Simulation summary

Within r2SCAN, h-AlN (layers fixed flat) with 50% Sc on the cation sublattice in fully substituted c-axis columns (stress-free, Al24Sc24N48 cell) is found to have a unit-cell edge length a of 3.492 angstrom and a lattice parameter c of 4.386 angstrom.
B3-type Ga₀.₇₅Sc₀.₂₅N with Al at 25% cation-site occupancy (stress-free, one quasi-random Ga24Sc12Al12N48 cell) was studied in r2SCAN+rVV10, where its unit-cell edge length a equals 4.552 angstrom.
Within LDA, layered hexagonal (held flat) Al0.67Sc0.33N with B on 16.7% of the cation sites (clamped to the wurtzite phase's (0001) plane at +1% biaxial strain, one quasi-random Al24Sc16B8N48 cell) (remark: not checked against measurements) is found to have a unit-cell edge length a of 3.231 angstrom and a lattice parameter c of 4.579 angstrom.
L12 TaRh3 (Pm-3m) was studied in r2SCAN, where its lattice parameter along the a axis equals 3.865 angstrom. In the lab, it shows a = 3.86 Å (L1_2).
Within HSE06, vacancy-compensated Be-doped wurtzite Al₀.₆₇Sc₀.₃₃N (Be on 12.5% of cation sites, vacancies on 4.17% of N sites) (stress-free, one quasi-random Al26Sc16Be6N46 cell) (remark: not checked against measurements) is found to have a unit-cell edge length a of 3.274 angstrom and a lattice parameter c of 4.850 angstrom.
an anatase TiO₂/SiO₂ (001) superlattice (3 and 1 cation planes in turn, stress-free, space group C2, the ideal anatase cell's axes a ≤ b) was studied in LDA (remark: not checked against measurements), where its unit-cell edge length a equals 3.581 angstrom, its b-axis length equals 3.581 angstrom, its c equals 9.630 angstrom, its cell volume per formula unit equals 30.79 Å3 and its max. cell-angle deviation from 90° equals 3.1 degrees.
Within RPBE, CaCu5-type LaCu₅ (P6/mmm) is found to have a lattice parameter along the a axis of 5.2605 angstrom and a c of 4.1639 angstrom. As measured, LaCu5 (P6/mmm) has a = 5.186, c = 4.11 Å (D2d).
Within PBEsol, Ca/Ti co-substituted AlN in the layered hexagonal phase, kept flat, with cation-site fractions of 12.5% and 12.5%, respectively (stress-free, one quasi-random Al36Ca6Ti6N48 cell) (remark: not checked against measurements) is found to have a unit-cell edge length a of 3.403 angstrom and a lattice parameter c of 4.267 angstrom.
h-BN-like Al₀.₇₅Sc₀.₂₅N with 25% Ga substitution on the cation sublattice, layers constrained to be planar (stress-free, one quasi-random Al24Sc12Ga12N48 cell) was studied in PBEsol, where its unit-cell edge length a equals 3.408 angstrom and its lattice parameter c equals 4.344 angstrom.
Within r2SCAN, rocksalt-structured ZnO with substitutional Cd at a cation fraction of 4.17% (stress-free, one quasi-random Zn46Cd2O48 cell) (remark: not checked against measurements) is found to have a unit-cell edge length a of 4.288 angstrom.
Within PBEsol, LiAg₂Ge (Fm3̄m) is found to have a lattice parameter along the a axis of 6.302 angstrom. In the lab, it shows a = 6.326 Å (diffraction).
Within r2SCAN, B2 IrAl is found to have a lattice parameter along the a axis of 2.994 angstrom. Experiment gives it a = 2.983 Å (powder).
D022 TaPd₃ was studied in r2SCAN, where its lattice parameter along the a axis equals 3.896 angstrom and its c equals 8.008 angstrom. In experiments on it, a = 3.88, c = 7.978 Å (D022).
Within r2SCAN, TaZn₂ (P6₃/mmc) is found to have a lattice parameter along the a axis of 5.009 angstrom and a c of 8.034 angstrom. In the lab, it shows a = 5.07, c = 8.21 Å (MgZn2 type (C14)).
Within r2SCAN, NaCl-type ZnO with Sc on 4.17% of cation sites, compensated by 2.08% cation-site vacancies (stress-free, one quasi-random Zn45Sc2O48 cell) is found to have a unit-cell edge length a of 4.273 angstrom.
Within PBEsol, layered hexagonal (held flat) AlN with Mg on 16.7% of the cation sites and Ta on 8.33% of the cation sites (clamped to the wurtzite phase's (0001) plane at -2% biaxial strain, one quasi-random Al36Mg8Ta4N48 cell) (remark: not checked against measurements) is found to have a unit-cell edge length a of 3.125 angstrom and a lattice parameter c of 4.537 angstrom.
Within LDA, rs-GaN doped with 6.25% O (anion-site basis) and containing 2.08% compensating cation vacancies (cation-site basis) (stress-free, Ga47N45O3 cell) (remark: not checked against measurements) is found to have a unit-cell edge length a of 4.183 angstrom.
the layered hexagonal polymorph of AlN (kept unbuckled) with boron on 8.33% of all metal sites and every other basal plane left dopant-free (stress-free, Al44B4N48 cell) was studied in r2SCAN+rVV10 (remark: not checked against measurements), where its unit-cell edge length a equals 3.228 angstrom and its lattice parameter c equals 4.213 angstrom.
Within r2SCAN+rVV10, perovskite SrTiO₃:La,Al (1 La_Sr + 1 Al_Ti per 4 f.u.) (lowest arrangement found, (001) film clamped to the lattice of LaNiO3, space group P2, pseudocubic axes a ≤ b) (remark: not checked against measurements; for one orientation of the dopants) is found to have a unit-cell edge length a of 3.806 angstrom, a b-axis length of 3.806 angstrom, a c of 3.929 angstrom, a cell volume per formula unit of 56.90 Å3 and a mean interoctahedral B–X–B bond angle of 171.4 degrees.
zb-ZnO:In with In on 4.17% of cation sites and compensating cation vacancies on 2.08% (stress-free, one quasi-random Zn45In2O48 cell) was studied in LDA (remark: not checked against measurements), where its unit-cell edge length a equals 4.509 angstrom.
Within r2SCAN, polar orthorhombic Hf₀.₅Zr₀.₅O₂ (space group 29) with cation-site Sc at 12.5% and compensating O vacancies on 3.12% of the O sublattice ((111) film at +2% biaxial strain, one quasi-random Hf14Zr14Sc4O62 cell) (remark: not checked against measurements; the polar phase is strongly distorted) is found to have a unit-cell edge length a of 5.277 angstrom, a b-axis lattice constant of 5.096 angstrom and a lattice parameter c of 5.125 angstrom.
polar Pca2₁ ZrO₂ with cation-site fractions of 3.12% Mg and 3.12% Mo (stress-free, one quasi-random Zr30MgMoO64 cell) was studied in PBEsol (remark: not checked against measurements), where its unit-cell edge length a equals 5.252 angstrom, its b-axis lattice constant equals 5.042 angstrom and its lattice parameter c equals 5.066 angstrom.
LaNiIn (P6̄2m) was studied in r2SCAN, where its lattice parameter along the a axis equals 7.596 angstrom and its c equals 4.030 angstrom. In experiments on it, a = 7.591, c = 4.05 Å.
the 180° polarization domain wall on (101̄0) in wurtzite-structure Al₀.₉₂₆Ca₀.₀₃₇Hf₀.₀₃₇N (the zigzag inversion boundary IDB*, one random arrangement of 216 sites) was studied in r2SCAN+rVV10, where its monodomain lattice parameter a equals 3.147 angstrom and its single-domain lattice parameter c equals 5.011 angstrom.
Within r2SCAN+rVV10, perovskite SrTiO₃:La,Sc (4 La_Sr + 4 Sc_Ti per 8 f.u.) (one quasi-random cell, stress-free, space group P1, pseudocubic axes a ≤ b ≤ c) (remark: not checked against measurements) is found to have a unit-cell edge length a of 3.969 angstrom, a b-axis length of 3.970 angstrom, a c of 3.984 angstrom, a cell volume per formula unit of 62.78 Å3, a mean interoctahedral B–X–B bond angle of 158.0 degrees and a max. cell-angle deviation from 90° of 0.2 degrees.
Within HSE06, B4 Al₀.₇₅Sc₀.₂₅N with 2.08% cation deficiency and 2.08% nitrogen deficiency in the form of charge-compensating vacancies (stress-free, one quasi-random Al35Sc12N47 cell) is found to have a unit-cell edge length a of 3.235 angstrom and a lattice parameter c of 4.966 angstrom.
Within r2SCAN, 6R-CaSi2 (R-3m) is found to have a lattice parameter along the a axis of 3.8689 angstrom and a c of 30.3223 angstrom. When it is measured, a = 3.88, c = 30.4 Å (C12 (CaSi2 type), hexagonal axes).
ferroelectric orthorhombic (Pca2_1) HfO₂ with 6.25% uncompensated oxygen vacancies (per O site) (stress-free, Hf32O60 cell) was studied in LDA (remark: not checked against measurements), where its unit-cell edge length a equals 5.187 angstrom, its b-axis lattice constant equals 4.969 angstrom and its lattice parameter c equals 4.950 angstrom.
Within PBEsol, GaN (P6₃mc) (wurtzite structure, under a constant hydrostatic pressure of 4 GPa) is found to have a lattice parameter along the a axis of 3.164 angstrom and a c of 5.156 angstrom.
Hf₀.₅Zr₀.₅O₂:Ti (Pca2₁, Ti on 6.25% of cation sites) ((111) film at +2% biaxial strain, one quasi-random Hf15Zr15Ti2O64 cell) was studied in r2SCAN (remark: not checked against measurements), where its unit-cell edge length a equals 5.331 angstrom, its b-axis lattice constant equals 5.067 angstrom and its lattice parameter c equals 5.093 angstrom.
Within r2SCAN, polar orthorhombic (Pca21) Hf0.5Zr0.5O2 with S on 6.25% of the anion sites (stress-free, one quasi-random Hf16Zr16O60S4 cell) (remark: not checked against measurements) is found to have a unit-cell edge length a of 5.339 angstrom, a b-axis lattice constant of 5.098 angstrom and a lattice parameter c of 5.127 angstrom.
Within r2SCAN+rVV10, wurtzite AlN with Zn on 25% of the cation sites and Mo on 8.33% of the cation sites (stress-free, one quasi-random Al32Zn12Mo4N48 cell) (remark: not checked against measurements) is found to have a unit-cell edge length a of 3.169 angstrom and a lattice parameter c of 5.074 angstrom.